Benchmark for orthorhombic CaZrO3 (Pnma)

Bulk modulus. Calculations give 158 GPa with vdW-DF3-opt2, 155 GPa with revTPSS, 163 GPa with r2SCAN, 167 GPa with r²SCAN+rVV10, 150 GPa with PBE, 147 GPa with PET-OMAD, Reuss's bound at 300 K, on a structure that the potential relaxed and DFT didn't, 164 GPa with PBE0, 153 GPa with revPBE+D3, 173 GPa with LDA, 161 GPa with MS2, 164 GPa with HSE06, 167 GPa with SCAN, 160 GPa with PBEsol and 153 GPa with rVV10. In the lab it is 154 GPa (GdFeO3-type perovskite, isothermal, from high-pressure compression).

Lattice thermal conductivity at 300 K. Calculations give 4.38 W/(m K) with Boltzmann equation in the hybrid HSE06, 4.34 W/(m K) with Boltzmann equation in r²SCAN, 4.35 W/(m K) with Boltzmann equation in the hybrid HSE06, by the Boltzmann equation in HSE06 and 4.3 W/(m K) with r2SCAN. Measurements give 4.6 W/(m K) (thermal conductivity, commercial dielectric ceramic grade).

Formation energy. Calculations give -3.606 eV/atom with LAK, -3.446 eV/atom with PBE0, -3.668 eV/atom with LDA, -3.642 eV/atom with r²SCAN+D3, -3.469 eV/atom with BLYP, -3.683 eV/atom with r²SCAN+U, -3.647 eV/atom with r²SCAN0, -3.385 eV/atom with PBEsol, -3.651 eV/atom with r²SCAN+rVV10, -3.425 eV/atom with HSE06, -3.595 eV/atom with r2SCAN, -3.284 eV/atom with SevenNet-0 (machine-learned potential), -3.313 eV/atom with PBE and -3.388 eV/atom with PBE+D3. In the lab it is -1776 kJ/mol, or -3.682 eV/atom (formation enthalpy, powder, 298.15 K, hydrofluoric acid solution calorimetry), -1765.2 kJ/mol, or -3.6591 eV/atom (formation enthalpy, 298 K) and -1766.9 kJ/mol, or -3.6625 eV/atom (formation enthalpy, perovskite, 298.15 K).

Static dielectric constant. Calculations give 35.88 with r²SCAN+D3(BJ)-ATM, 37.5 with r2SCAN, 37.7 with HSE06, 35.5 with r²SCANh, 40.18 with PBEsol, 32.7 with r²SCAN0 and 37.4 with PBE0. Experiment gives 30 (orthorhombic perovskite) and 28 (perovskite, ceramic).

Thermal expansion at 300 K. Calculations give 8.4 10⁻⁶/K with r²SCAN, quasi-harmonic to first order, 8.4 10⁻⁶/K with r2SCAN and 7.9 10⁻⁶/K with a learned potential, quasi-harmonic to first order, on a structure that the potential relaxed and DFT didn't. In the lab it is 10.5 10⁻⁶/K (mean) and 10.4 10⁻⁶/K (298 to 1675 K, high-temperature X-ray diffraction).

Young's modulus. Calculations give 239 GPa with LDA, 231 GPa with MS2, 236 GPa with r2SCAN, 241 GPa with PBE0, 218 GPa with PBE, 227 GPa with vdW-DF3-opt2, 226 GPa with optB86b-vdW, 242.2 GPa with rigid-ion Morse (force field), 209 GPa with RPBE, 240 GPa with HSE06, 226 GPa with rev-vdW-DF2, 228 GPa with PBEsol, 219 GPa with rVV10 and 239 GPa with r²SCAN+D3. In the lab it is 180 GPa (ceramic).